Cu₃PS₄ (copper thiophosphate) in #31 by PBEsol (remark: doubtful) → total (electronic + ionic) dielectric constant 11.4
SbInSe₃ in #161 by PBEsol → mean atomic volume 27.5 Å3/atom
2H-germanium, +2% [11̄00] uniaxial strain by Tersoff (force field) (remark: without LO-TO splitting) → top zone-centre optical mode 328 cm⁻¹; vs experiment: unstrained Ge (4-layer polytype, P63/mmc): highest zone-centre phonon = 299 cm⁻¹ (powder, Raman)
PdBaO₃ in #186, +1.2% [112̄0] uniaxial strain by PBEsol → total (electronic + ionic) dielectric constant 15.2